Calculated properties

At the MS1 level, Ba2ZnP2 in #72 shows an average volume per atom of 28.9 Å3/atom.
At the DFT (LDA) level, ZnNiP in #139 shows an average volume per atom of 12.4 Å3/atom.
According to DFT-r2SCAN, MgCdTe2 in R3m has an average volume per atom of 34.5 Å3/atom.
According to DFT-r2SCAN, Ag4Sn in #12 has an average volume per atom of 18.5 Å3/atom.
At the DFT-HSE06 level, Cu2HgSnS2Te2 in Fmm2 shows an average volume per atom of 25.9 Å3/atom.
According to DFT-PBEsol, AgCu5 in #123 has an average volume per atom of 12.3 Å3/atom.
At the PET-OMAD-S (machine-learned potential) level, Ga7NP6 in #119 shows an average volume per atom of 18.6 Å3/atom.
According to DFT (LDA), Au2In in #227 has an average volume per atom of 19.2 Å3/atom.
According to HSE06+D3(BJ), Mo3SnS7Te in #156 (-0.5% uniaxial strain parallel to [1-100]) has an average volume per atom of 18.4 Å3/atom.
According to PET-MAD-S 1.6+D3(BJ) (machine-learned potential), In2AsPSe8 in #1 has an average volume per atom of 28.1 Å3/atom.
At the MS-B86bl level, K2PbGeBr6 in #146 shows an average volume per atom of 40.9 Å3/atom.
According to DFT-r2SCAN, Sr2La4Pd3Pt3 in I4/mmm has an average volume per atom of 24.9 Å3/atom.
According to SCAN, LiAlSe2 in #122 has an average volume per atom of 23.1 Å3/atom.
According to DFT-r2SCAN, ScCuO2 in #12 has an average volume per atom of 12.8 Å3/atom. Experimentally, ScCuO2 (P63/mmc) has a volume of 12.79 Å³/atom (300 K, diffraction).
According to DFT-PBEsol, K2SiF2Cl4 in #12 has an average volume per atom of 22.5 Å3/atom.
At the MS-B86bl level, RuCuIr2 in Fm-3m shows an average volume per atom of 13.7 Å3/atom.
According to DFT-r2SCAN, Cu2AuSn2 in #156 has an average volume per atom of 18.6 Å3/atom.
At the DFT-HSE06 level, RbCuSe in #187 shows an average volume per atom of 26.6 Å3/atom.
According to r2SCAN+D3(BJ)-ATM, ordered Cd0.5Mg0.5S in #31 (-2.4% uniaxial strain parallel to [001]) has an average volume per atom of 23.6 Å3/atom.
According to r2SCAN+D3(BJ), Ca2VO3 in #71 (-1.6% uniaxial strain parallel to [010]) has an average volume per atom of 11.9 Å3/atom.
According to rev-vdW-DF2, LiSeSbS in Pm has an average volume per atom of 23.7 Å3/atom.
At the BEEF-vdW level, Au2AgIn in C2/m shows an average volume per atom of 19.7 Å3/atom.
According to PET-OMat-S (machine-learned potential), Mg2Si2P3Bi in #5 has an average volume per atom of 23.7 Å3/atom.
According to r2SCAN+D3(BJ), ordered Cs1.5Rb0.5Te in #115 has an average volume per atom of 56.7 Å3/atom.